Simulation summary

compound  symmetry  method  remark  result  measured
rhombohedral Th3N4  R-3m, No. 166  hybrid DFT (HSE06)  -  calculated Eg^dir 2.86 eV; calculated band gap including spin-orbit coupling 2.28 eV  band gap 1.7 eV
NaBS2  R-3c  hybrid DFT (HSE06)  -  calculated Eg^dir 3.43 eV  -
Sr2SiS4  Pnma  hybrid DFT (HSE06)  -  calculated Eg^dir 4.15 eV; calculated band gap including spin-orbit coupling 4.14 eV  Sr2SiS4 (P21/m): optical gap 4.35 eV (roughly, the onset of absorption, at an unstated temperature, by diffuse reflectance, on a powder)
scheelite-type NaNdW2O8  I-4, No. 82  hybrid DFT (HSE06)  4f levels left out  calculated Eg^dir 5.71 eV  -
orthorhombic K2NiP2  Cmcm, No. 63  hybrid DFT (HSE06)  -  calculated Eg^dir 1.87 eV  -
MgGa2SiN4  Pmn21  hybrid DFT (HSE06)  -  calculated Eg^dir 4.54 eV; mass density 4.69 g/cm³; formation energy ΔEcp relative to the most competing phases 5 meV per atom  -
olivine-type LiMgPO4  -  hybrid DFT (HSE06)  -  calculated Eg^dir 7.60 eV  -
tetragonal Cu2MgGeTe4  I-42m, No. 121  hybrid DFT (HSE06)  -  calculated Eg^dir 0.92 eV  -
trigonal LaFeTeO6  P-31c, No. 163  hybrid DFT (HSE06)  -  calculated Eg^dir 3.85 eV  -
orthorhombic CaTa2O4  Pbcm, No. 57  hybrid DFT (HSE06)  -  calculated Eg^dir 2.49 eV; calculated band gap including spin-orbit coupling 2.10 eV; mass density 8.87 g/cm³; formation energy ΔEcp relative to the most competing phases 25 meV per atom  -
Y4Zr3O12  P1  hybrid DFT (HSE06)  -  calculated Eg^dir 6.07 eV; mass density 5.52 g/cm³; formation energy ΔEcp relative to the most competing phases 9 meV per atom  -
KV3O7  C2/m  hybrid DFT (HSE06)  -  calculated Eg^dir 1.91 eV  -
Ag2HgGeSeS3  Pc  hybrid DFT (HSE06)  -  calculated Eg^dir 1.35 eV; calculated band gap including spin-orbit coupling 1.34 eV  -
MnAsS3  C2/m  hybrid DFT (HSE06)  -  calculated Eg^dir 2.45 eV; calculated band gap including spin-orbit coupling 2.35 eV  -
monoclinic YTa3N6  P21/m, No. 11  r²SCANh  -  calculated Eg^dir 1.38 eV; mass density 10.53 g/cm³; formation energy ΔEcp relative to the most competing phases 57 meV per atom  -
tetragonal K2ZnF4  I4/mmm, No. 139  hybrid DFT (HSE06)  -  calculated Eg^dir 8.22 eV  -